According to MACE-MPA-0 (machine-learned potential), AgBSi (space group P63/mmc) (remark: doubtful: it relaxed to a cell whose proportions differ from the given one's by over 8%) has an average volume per atom of 14.2 Å3/atom.

At the r2SCAN level, MgMnTe2 (space group P-4m2) (remark: not the ground state) shows a calculated band gap E_g of 1.36 eV.

According to PBE+D3, cubic boron monoarsenide (space group F-43m) has a G_VRH of 127.3 GPa, an E_Hill of 290.5 GPa, an elastic stiffness coefficient c11 of 270.4 GPa, an elastic stiffness coefficient c12 of 67.00 GPa and an elastic stiffness coefficient c44 of 148.0 GPa. As measured, it has a shear modulus of 128 GPa (zinc blende, single crystal, from measured elastic constants), a Young's modulus of 388 GPa (cubic, single crystal), a C11 of 285 GPa (cubic, single crystal, 298 K), a C12 of 79.5 GPa (cubic, single crystal, 298 K) and a C44 of 173 GPa (single crystal, 295 K, picosecond interferometry).

At the PBEsol level, Y2InGaO6 (space group P-6m2) shows an average volume per atom of 13.2 Å3/atom.

At the PBEsol level, TaGe (space group F-43m) (remark: without LO-TO splitting) shows a maximum zone-center phonon frequency (no LO-TO splitting) of 243 cm^-1.

At the PBEsol level, Al4P3As (space group I-42m) shows an elastic stiffness coefficient c13 of 63.30 GPa, an elastic stiffness coefficient c33 of 122.5 GPa, an elastic stiffness coefficient c44 of 57.45 GPa, a ν_H of 0.275, a hardness (Vickers, empirical estimate) of 6.657 GPa and a speed of sound (longitudinal, polycrystalline) of 7.222 km/s.

At the PET-MAD-S 1.6 (machine-learned potential) level, BaSrHgAs2 (space group P3m1) shows a G_VRH of 18.61 GPa, an E_Hill of 48.26 GPa, an elastic stiffness coefficient c11 of 68.79 GPa, an elastic stiffness coefficient c12 of 32.81 GPa, an elastic stiffness coefficient c13 of 27.12 GPa and an elastic stiffness coefficient c33 of 50.25 GPa.

According to PBE, HfC (hafnium(IV) carbide) (space group P63mc) has a calculated minimum vertical band gap of 0.708 eV.

At the PBEsol level, Ti3V3GeSi2 (space group P-62m) shows an average volume per atom of 14.3 Å3/atom.

At the r2SCAN+D3(BJ)-ATM level, InAl2P2Sb (space group P3m1) (remark: without LO-TO splitting) shows a maximum zone-center phonon frequency (no LO-TO splitting) of 432 cm^-1.

At the PBEsol level, ZnS (space group P6422) shows a ρ of 4.660 g/cm³, a mean nearest-neighbour distance of 2.356 Å, a unit-cell edge length a of 3.743 Å, a unit-cell parameter c of 8.586 Å and a shortest interatomic distance involving Zn of 2.356 Å. Experiment gives ZnS (wurtzite, P63mc) a density of 4.087 g/cm³ (298 K, artificial, 0.15% Fe total impurity).

At the SevenNet-0 (machine-learned potential) level, TlInZr2O6 (space group Amm2) shows an average volume per atom of 15.1 Å3/atom.

According to PBEsol, Ba2HfPbO6 (space group P4/mmm) (remark: doubtful) has a harmonic mean of the directional hole effective masses of 1.121 m_0.

At the PET-OMAD-S (machine-learned potential) level, Al2AsSb (space group R3m) (+6.75% shear strain between [1-100] and [0001]) shows an E(ε) − E(0) of 9.639 meV/atom and a shearing stress of 1.720 GPa.

According to PBEsol, Hf4ZrO10 (space group C2/m) (at 2.5 GPa) has a calculated band gap E_g of 3.63 eV.

According to PBE, Hf3SiGe2O12 (space group P2) has an electron effective mass m* of 0.64 m_0.

At the PBE+D3(BJ) level, Nb2Mo2S5Se3 (space group P3m1) (remark: doubtful) shows a D(E) averaged from about 0.4 eV below to about 0.4 eV above E_F of 0.373 states/eV per atom.

At the PBE level, PtPdSi2 (space group Pmn21) shows a formation energy per atom of -0.58 eV/atom.

At the PBEsol level, CoNiGeSi (space group Pmc21) (-3% uniaxial strain along [001], other dimensions held) shows a mean nearest-neighbour distance of 2.261 Å, a shortest Ge nearest-neighbour distance of 2.294 Å and a longest Ge–X distance (X = first-shell neighbor) of 2.647 Å.

According to PET-MAD-S 1.6 (machine-learned potential), HfZr2WI12 (space group R-3m) has a lowest ω_opt(Γ) (< 0 if imaginary) of -32.47 cm^-1.

According to PW91, Mn2PCl (space group P3m1) (spins alternating (11-20) planes) has a D(E) averaged from about 0.2 eV below to about 0.2 eV above E_F of 0.727 states/eV per atom and a largest on-site spin moment of 3.472 μ_B.

According to SevenNet-l3i5 (machine-learned potential), GeSi5C5Sn (space group P3m1) has a G_VRH of 75.49 GPa, an E_Hill of 196.1 GPa, an elastic stiffness coefficient c11 of 262.9 GPa, an elastic stiffness coefficient c12 of 97.84 GPa, an elastic stiffness coefficient c13 of 109.1 GPa and an elastic stiffness coefficient c33 of 312.2 GPa.

At the PET-MAD-S 1.6 (machine-learned potential) level, PbSiGe2 (space group P3m1) (+1.5% biaxial strain in the (0001) plane, other dimensions held) shows an E(ε) − E(0) of 4.667 meV/atom and a ⟨σ_∥⟩ (tension positive) of 1.836 GPa.

At the PBE level, MgCd2SSe2 (space group Imm2) (-3.6% biaxial strain in the (001) plane) shows a lowest ω_opt(Γ) (< 0 if imaginary) of 39.18 cm^-1.